Simulation summary

Task: estimate the SCAN+rVV10 result for full-Heusler Co$_2$MnSb.
Answer: D(E) averaged from about 0.2 eV below to about 0.2 eV above E$_F$ 0.196 states/eV per atom, Fermi velocity averaged over the Fermi surface 8.203 10⁵ m/s, spin polarisation near the Fermi level 99.79 % and highest spin magnetic moment among all atomic sites 3.616 μ_B

Task: estimate the HSE06 result for NiPd$_5$ (P$\bar{6}$2m).
Answer: D(E) averaged from about 0.2 eV below to about 0.2 eV above E$_F$ 0.597 states/eV per atom, spin polarisation near the Fermi level -66.43 % and highest spin magnetic moment among all atomic sites 1.270 μ_B

Task: estimate the SCAN+rVV10 result for Ba$_2$Cu$_2$MnO$_2$Se$_2$ (I4/mmm).
Answer: D(E) averaged from about 0.2 eV below to about 0.2 eV above E$_F$ 0.097 states/eV per atom, spin polarisation near the Fermi level -37.19 % and highest spin magnetic moment among all atomic sites 4.411 μ_B

Task: estimate the PBEsol result for Mg$_3$PtGa$_3$Ge$_2$ (P$\bar{6}$2m).
Answer: D(E) averaged from about 0.2 eV below to about 0.2 eV above E$_F$ 0.172 states/eV per atom

Q: What does PBEsol give for CoPtSe4 (P2/m)?
A: The D(E) averaged from about 0.2 eV below to about 0.2 eV above E$_F$ is 0.345 states/eV per atom.

Q: What does r2SCAN+rVV10 give for zirconium mononitride (P$\bar{6}$2m) (+2.4% biaxial strain in the (0001) plane, other dimensions held)?
A: The D(E) averaged from about 0.2 eV below to about 0.2 eV above E$_F$ is 0.677 states/eV per atom.

Q: What does HISS give for Ca2Au (Cmce) (+1% uniaxial strain along [100], other dimensions held)?
A: The D(E) averaged from about 0.2 eV below to about 0.2 eV above E$_F$ is 0.582 states/eV per atom.

Task: estimate the optB86b-vdW result for Y$_2$AuZn (P4/mmm).
Answer: D(E) averaged from about 0.2 eV below to about 0.2 eV above E$_F$ 0.719 states/eV per atom and Fermi velocity averaged over the Fermi surface 3.490 10⁵ m/s

Q: What does SCAN give for Mg$_3$Ga (Pm$\bar{3}$m)?
A: The D(E) averaged from about 0.2 eV below to about 0.2 eV above E$_F$ is 0.366 states/eV per atom and the Fermi velocity averaged over the Fermi surface is 10.88 10⁵ m/s.

Task: estimate the WC result for ZrAuZn$_2$ (Fm$\bar{3}$m) (on the lattice of TiAuZn2).
Answer: D(E) averaged from about 0.2 eV below to about 0.2 eV above E$_F$ 0.472 states/eV per atom and Fermi velocity averaged over the Fermi surface 4.604 10⁵ m/s

Task: estimate the optB88-vdW result for Cd$_3$Sn$_2$SeTe$_4$ (I4mm) (on the lattice of Pb3Sn2SeTe4) (remark: doubtful: a control may not isolate what it is meant to, or may not be quite as described).
Answer: D(E) averaged from about 0.2 eV below to about 0.2 eV above E$_F$ 0.271 states/eV per atom

Q: What does PBEsol give for LaMnGe (P4/nmm)?
A: The D(E) averaged from about 0.2 eV below to about 0.2 eV above E$_F$ is 0.806 states/eV per atom, the spin polarisation near the Fermi level is -70.62 % and the highest spin magnetic moment among all atomic sites is 2.003 μ_B.
Experimentally, LaMnGe (P4/nmm) has an ordered moment of 3.58 μB (for Mn, 2 K, neutron powder diffraction).